Calculated properties

compound & symmetry & method & result & experimental value \\
\hline
InScCa$_{2}$O$_{5}$ & #36 & r2SCAN meta-GGA & electron occupation of the 3d subshell per scandium atom 1.3; DOS-weighted average of E − E$_{VBM}$ over occupied Sc 3d states -2.28 eV; electron occupation of the 5s subshell per indium atom 0.6; DOS-weighted average of E − E$_{VBM}$ over occupied In 5s states -4.59 eV; electron occupation of the 5p subshell per indium atom 0.8; DOS-weighted average of E − E$_{VBM}$ over occupied In 5p states -2.71 eV & - \\
Ni$_{2}$Na$_{2}$TeO$_{6}$ & #12 & r2SCAN+U shifted to the HSE06 gap & absorption threshold for vertical transitions at α = 1 μm⁻¹ 4.95 eV; calculated E$_{onset}$ − E$_{g}$ 0.88 eV; absorption threshold for vertical transitions at α = 10 μm⁻¹ 5.30 eV; optical absorption coefficient for vertical transitions at a wavelength of 589 nm 0.00 per μm; ideal solar cell efficiency for a 0.5 μm thick absorber with direct absorption only 0.0 % & - \\
In$_{4}$I$_{4}$Br & #12 & r2SCAN+rVV10 & real permittivity ε′ at 633 nm 8.1; imaginary part of the dielectric constant at a wavelength of 633 nm 0.53 & - \\
ilmenite NaSbO3 & R-3 & r2SCAN meta-GGA & bulk elastic modulus 85 GPa & - \\
OsTl$_{2}$K$_{2}$O$_{6}$ & #12 & r2SCAN meta-GGA & electron band mass 0.75 m0 & - \\
Cd$_{3}$BO$_{7}$P & #33 & r2SCAN meta-GGA & electron DOS mass m$_{de}$ 0.41 m0; 300 K effective density of conduction-band states N$_{C}$ 6.5e+18 per cm³; energy separation between the two lowest conduction bands 0.83 eV; m$_{h}$ 4.2 m0; hole DOS mass m$_{dh}$ 11 m0; hole effective density of states (Nv) at 300 K 8.8e+20 per cm³ & - \\
ZnCu$_{4}$Sr$_{2}$Si$_{3}$ & #115 & r2SCAN meta-GGA & elastic constant C$_{11}$ 164 GPa; elastic constant C$_{12}$ 24.6 GPa; elastic constant C$_{13}$ 66.1 GPa; elastic constant C$_{33}$ 128 GPa; elastic constant C$_{44}$ 55.4 GPa; elastic constant C$_{66}$ 33.2 GPa & - \\
Mg$_{4}$TlLi$_{3}$F$_{12}$ & #204 & r2SCAN meta-GGA & E(VB) − E(VB−1) 2.53 eV & - \\
Ga$_{4}$AgPt$_{3}$Sr$_{2}$ & #115 & r2SCAN meta-GGA & free-carrier plasma frequency 4.32 eV; Fermi-surface rms average of v$_{F}$ 5.50 ×10⁵ m/s; ρ·λ 15.0 ×10⁻¹⁶ Ω m²; smallest principal plasma frequency 3.16 eV; largest principal value of ω$_{p}$ 4.80 eV; ρλ product along the best axis 11.9 ×10⁻¹⁶ Ω m² & - \\
Nb$_{6}$SrK$_{2}$F$_{18}$ & #148 & r2SCAN meta-GGA & electron DOS mass m$_{de}$ 38 m0; 300 K effective density of conduction-band states N$_{C}$ 5.9e+21 per cm³; energy separation between the two lowest conduction bands 0.03 eV; hole DOS mass m$_{dh}$ 29 m0; hole effective density of states (Nv) at 300 K 3.9e+21 per cm³; E(VB) − E(VB−1) 1.04 eV & - \\
Bi3ScO7 & C2221 & r2SCAN meta-GGA & solar absorptance α$_{s}$ (opaque) 74 %; T$_{vis}$ of a 10 nm film 71 %; spectral width of the hyperbolic regime 0.57 eV; mean imaginary dielectric constant ε₂ due to interband transitions at wavelengths of 800 to 2500 nm 8.1 & - \\
AuK$_{2}$H$_{5}$ & #107 & r2SCAN shifted to the HSE06 gap & calculated E$_{onset}$ − E$_{g}$ 0.09 eV; absorption threshold for vertical transitions at α = 10 μm⁻¹ 4.08 eV; optical absorption coefficient for vertical transitions at a wavelength of 589 nm 0.00 per μm; ideal solar cell efficiency for a 0.5 μm thick absorber with direct absorption only 10.1 % & - \\
AlGaCa & #12 & r2SCAN meta-GGA & avg. Bader charge (Ca) 1.32 e; avg. Bader charge (Ga) -1.52 e; avg. Bader charge (Al) 0.20 e & - \\
Ga$_{2}$Co$_{2}$Mg & #127 & r2SCAN meta-GGA & avg. Bader vol. (Mg) 6.0 Å^3; avg. Bader vol. (Co) 15.0 Å^3; avg. Bader vol. (Ga) 15.9 Å^3 & - \\
Sr$_{2}$GeAsN & #11 & r2SCAN meta-GGA & ΔE$_{hull}$ 103 meV/atom; crystal binding energy relative to isolated atoms 3.91 eV per atom; crystallographic density D$_{x}$ 4.74 g/cm3 & - \\
Sn$_{2}$AlGaSr$_{3}$ & #44 & r2SCAN meta-GGA & elastic constant C$_{44}$ 21.1 GPa; elastic constant C$_{55}$ 28.0 GPa; elastic constant C$_{66}$ 32.3 GPa & - \\
Sc3TaFe8 & P3m1 & r2SCAN meta-GGA & m(Ta) -0.94 Bohr magnetons & - \\
ordered CoAs$_{0.5}$P$_{0.5}$ & #11 & r2SCAN meta-GGA & elastic constant C$_{44}$ 86.6 GPa; elastic constant C$_{55}$ 123 GPa; elastic constant C$_{66}$ 114 GPa; elastic constant C$_{15}$ -10.1 GPa; elastic constant C$_{25}$ -3.0 GPa; elastic constant C$_{35}$ 18.0 GPa & - \\
PbO & Cmcm & HSE06 hybrid DFT & calculated minimum direct energy gap 2.32 eV; calculated band gap with SOC 2.01 eV; calculated minimum direct band gap with spin-orbit coupling 2.24 eV & PbO (P4/nmm): smallest direct gap = 2.84 eV (300 K, optical absorption); PbO (phase not stated): band gap = 1.9 eV (298 K) \\
Ir$_{2}$V$_{2}$La & #139 & r2SCAN meta-GGA & formation energy per atom -0.60 eV per atom & - \\
Co$_{3}$MgB$_{2}$ & #181 & r2SCAN meta-GGA & elastic constant C$_{11}$ 339 GPa; elastic constant C$_{12}$ 128 GPa; elastic constant C$_{13}$ 94.0 GPa; elastic constant C$_{33}$ 484 GPa; elastic constant C$_{44}$ 50.1 GPa & - \\
Al$_{2}$Ga$_{6}$Zn & #187 & r2SCAN meta-GGA & electron occupation of the 3d subshell per zinc atom 10; mean energy of the filled zinc 3d states measured from the Fermi level -7.73 eV; electron occupation of the 4s subshell per gallium atom 1.2; mean energy of the filled gallium 4s states measured from the Fermi level -5.36 eV; electron occupation of the 4p subshell per gallium atom 1.9; mean energy of the filled gallium 4p states measured from the Fermi level -4.46 eV & - \\
Pb$_{9}$Cl$_{2}$O$_{8}$F$_{16}$ & #148 & r2SCAN+rVV10 & elastic constant C$_{15}$ -3.4 GPa & - \\
LaYCo & Cm & r2SCAN meta-GGA & volume per atom 26.8 Å^3/atom & - \\
PtPd$_{3}$Ca$_{2}$Ge$_{4}$ & #115 & r2SCAN meta-GGA & electron occupation of the 4d subshell per palladium atom 9.3; mean energy of the filled palladium 4d states measured from the Fermi level -3.73 eV; electron occupation of the 5d subshell per platinum atom 9.0; mean energy of the filled platinum 5d states measured from the Fermi level -3.87 eV; electron occupation of the 4s subshell per germanium atom 1.5; mean energy of the filled germanium 4s states measured from the Fermi level -8.89 eV & - \\
MoVEu$_{2}$O$_{6}$ & #2 & r2SCAN+U & avg. Bader vol. (Eu) 16.0 Å^3; avg. Bader vol. (V) 7.5 Å^3; avg. Bader vol. (Mo) 10.2 Å^3; avg. Bader vol. (O) 12.0 Å^3 & - \\
V$_{3}$Hf$_{2}$Ge & #194 & r2SCAN meta-GGA & unscreened plasma energy of the conduction electrons 1.53 eV; lowest plasmon energy 9.02 eV; solar absorptance α$_{s}$ (opaque) 43 %; T$_{vis}$ of a 10 nm film 23 %; mean imaginary dielectric constant ε₂ due to interband transitions at wavelengths of 800 to 2500 nm 46 & - \\
Ga$_{5}$Ni$_{2}$Mg & #71 & r2SCAN meta-GGA & imaginary part of the interband dielectric function at 3 eV 20; imaginary part of the interband dielectric function at 5 eV 7.5 & - \\
LiAgC2 & P-6m2 & r2SCAN meta-GGA & ΔE$_{hull}$ 428 meV/atom; crystal binding energy relative to isolated atoms 4.58 eV per atom; crystallographic density D$_{x}$ 3.52 g/cm3 & - \\
Zn$_{5}$Mg$_{4}$ & #139 & r2SCAN meta-GGA & volume per atom 17.3 Å^3/atom & - \\
Ga$_{2}$Zn$_{4}$Ti$_{3}$ & #12 & r2SCAN meta-GGA & mean imaginary dielectric constant ε₂ due to interband transitions at wavelengths of 800 to 2500 nm 30 & - \\
La3Rh7P2 & Cmmm & r2SCAN meta-GGA & V$_{zz}$ at the P nucleus -0.90 ×10²¹ V/m²; η$_{Q}$(P) 0.41 & - \\